DFT results

[HSEsol] WMoS4, sheet (remark: doubtful: the step to a band edge, which was taken from another method's bands, may not hold here): calculated smallest direct gap = 0.333 eV
[LDA] hexagonal boron nitride (space group P-6m2), -1.5% [11-20] uniaxial strain: calculated smallest direct gap = 4.364 eV [experiment: BN (hexagonal layered, P63/mmc): smallest direct gap = 6.36 eV (film, 300 K, photocurrent excitation spectroscopy)]
[HSE06@PBE] trigonal ordered Ga0.5Al0.5As (space group P3m1): calculated smallest direct gap = 1.614 eV
[rSCAN] rhombohedral SrAl2HfO6 (space group R32): calculated smallest direct gap = 4.329 eV